crystal & symmetry & system & theory & remark & result & measured \\
\hline
tetragonal CBrN & I4mm & - & r2SCAN+D4 & doubtful & hole mass (harmonic mean over directions) 1.581 m_e & - \\
C4H12Br4FeAs & F-43m & at 1 GPa & mBEEF & - & calculated band gap 1.79 eV & - \\
monoclinic CuInBr$_4$ & C2/m & biaxially strained by -1.2% in the (100) plane & r2SCAN+D3(BJ) & - & longest distance from Cu to its first shell of neighbours 2.680 Å; strain normal to the (100) plane 0.835 % & - \\
CsK5As2 & P3m1 & on the lattice of CsK5P2 & revPBE0 & - & calculated band gap 1.41 eV & - \\
InBi2Te4 & R-3m & R-3m order with 40% unlike pairs & r2SCAN+D3(BJ) & - & volume 33.1 Å³ per atom & - \\
PoBiBr & P3m1 & +1% uniaxial strain along [11-20] & rev-vdW-DF2 & - & onset of strong absorption (10 per μm) 1.551 eV; reflectance at 589 nm 49.09 %; refractive index at 589 nm 5.000; extinction coefficient at 589 nm 1.813; refractive index at 193 nm 0.730; extinction coefficient at 193 nm 0.860 & - \\
hexagonal Ga$_2$Te$_3$ & P6$_1$ & - & r2SCAN & - & volume 32.2 Å³ per atom & - \\
orthorhombic Pt$_2$CuAl & Cmmm & - & TM & - & density of states within about 0.2 eV of the Fermi level 0.294 states/eV per atom; mean Fermi velocity 7.627 10⁵ m/s; energy relative to the P4/mmm structure 42.70 meV/atom & - \\
tetragonal La$_2$IrO$_5$ & I4/m & pressure: 10 GPa & vdW-DF2 & - & density of states within about 0.4 eV of the Fermi level 0.559 states/eV per atom & - \\
tetragonal WO$_3$ & P$\bar{4}$2$_1$m & -0.8% uniaxial deformation along [001] & SOGGA11 & - & volume 14.4 Å³ per atom & unstrained WO3 (P21/c): volume = 13.24 Å³/atom (diffraction) \\
monoclinic ordered Bi$_2$S$_{1.5}$Te$_{1.5}$ & Cm & biaxially strained by +3% in the (0001) plane & LDA & - & calculated smallest direct gap 0.298 eV & unstrained Bi2S1.5Te1.5 (alloy, R-3m): band gap = 0.2 eV (ARPES at 10-80 K) \\
trigonal CoAu$_5$In$_2$Bi$_2$ & P3m1 & pressure: 1 GPa & BEEF-vdW & doubtful & density of states within about 0.2 eV of the Fermi level 0.497 states/eV per atom & - \\
Ba2Fe2OSe2Cl2 & I4/mmm & - & PBEsol & - & elastic constant C13 36.21 GPa; elastic constant C33 81.10 GPa; elastic constant C44 29.96 GPa; largest spin moment on one atom 3.374 μB; Poisson's ratio (Hill average) 0.369 & - \\
PbCd2SeTe2 & P3m1 & at 2 GPa & PBEsol & doubtful & electron effective mass 0.60 electron masses & - \\
orthorhombic GaAl$_5$As$_6$ & Pmm2 & pressure: 1 GPa & HSE06 & - & calculated band gap 2.07 eV & - \\
rhombohedral Co$_5$PdNi$_2$ & R3m & pressure: 15 GPa & PBEsol+DMFT & - & largest lasting moment of a d shell in the paramagnet 0.807 μB; largest instantaneous moment of a d shell 1.621 μB; mass enhancement of the quasiparticles 2.037 & - \\